Simulation summary

Formula; Symmetry; Case; Functional; Remark; Result; observed
rutile germanium oxide; -; Rh(Ge) center, site fraction 1/8; TASK; -; "calculated widest gap near the Fermi level 1.572 eV; calculated gap between filled and empty levels 0.088 eV"; undoped GeO2 (rutile, P42/mnm): band gap 4.68 eV
InGa6P7; R3m; Pb substituting for Ga (site 1 of 6), 1 in 18; B1WC; -; "calculated widest gap near the Fermi level 0.672 eV; net spin moment of the cell 0.999 μB; largest spin moment on one atom 0.114 μB"; -
AgBi3O4Br2; No. 38; v(O)^{0} center, periodic cell with 30 atoms; r2SCAN; -; "calculated widest gap near the Fermi level 1.479 eV; calculated gap between filled and empty levels 1.479 eV"; -
Mg2Zn3S5; I-4m2; neutral S vacancy (site 1 of 3), 50-atom cell; EV93; -; "calculated widest gap near the Fermi level 2.513 eV; calculated gap between filled and empty levels 2.513 eV"; -
LiNbO3-type ZnGeO3; R3c; Fe substituting for Ge, 1 in 8; r2SCAN; -; "calculated widest gap near the Fermi level 1.158 eV; calculated gap between filled and empty levels 0.000 eV"; -
rubidium hexaiodopalladate(IV) (Rb2PdI6); No. 225; Cs(Rb) center, site fraction 1/8; r²SCANh; -; "calculated widest gap near the Fermi level 0.581 eV; calculated gap between filled and empty levels 0.581 eV"; -
PbHfO3; P-1; -; HSE06; -; "calculated widest gap near the Fermi level 3.328 eV; calculated gap between filled and empty levels 3.328 eV"; PbHfO3 (perovskite, Pbam): band gap 3.4 eV (optical measurement)
SrYCuS3; No. 11; v(Y)^{0} center, periodic cell with 36 atoms; HSE06; -; "calculated widest gap near the Fermi level 1.924 eV; calculated gap between filled and empty levels 0.000 eV"; -
Pb2CdSnS4; Pmm2; neutral Sn-on-Pb antisite (site 1 of 2), 32-atom cell; revPBE0; -; "calculated widest gap near the Fermi level 0.672 eV; calculated gap between filled and empty levels 0.672 eV"; -
Ga2Al2NP3; No. 1; -; HSE06; -; "calculated widest gap near the Fermi level 1.088 eV; calculated gap between filled and empty levels 1.088 eV"; -
AgBi2O3F; No. 11; Mg(Ag) center, site fraction 1/4; r2SCAN; -; "calculated widest gap near the Fermi level 1.714 eV; calculated gap between filled and empty levels 0.000 eV"; -
W2SSe2Te; No. 156; Se(W)^{0} center (next to 3 S and 3 Se), periodic cell with 24 atoms; DD-r²SCANH; doubtful; calculated widest gap near the Fermi level 0.610 eV; -
Na2Al2SSe3; C2; neutral O interstitial, 48-atom cell; MVS; -; "calculated widest gap near the Fermi level 3.253 eV; calculated gap between filled and empty levels 3.253 eV"; -
YLu2ScO6; R3; neutral Lu vacancy (site 1 of 2), 30-atom cell; r²SCAN+D3(BJ)-ATM; -; "calculated widest gap near the Fermi level 4.151 eV; calculated gap between filled and empty levels 0.093 eV"; -
ScCuSe2; No. 156; Pb(Cu) center, site fraction 1/9; HSE06; -; "calculated widest gap near the Fermi level 1.674 eV; calculated gap between filled and empty levels 0.000 eV"; -
lanthanum orthoantimonate (LaSbO4); No. 15; N(O) center (4-fold site), site fraction 1/16; HISS; doubtful; calculated widest gap near the Fermi level 3.614 eV; -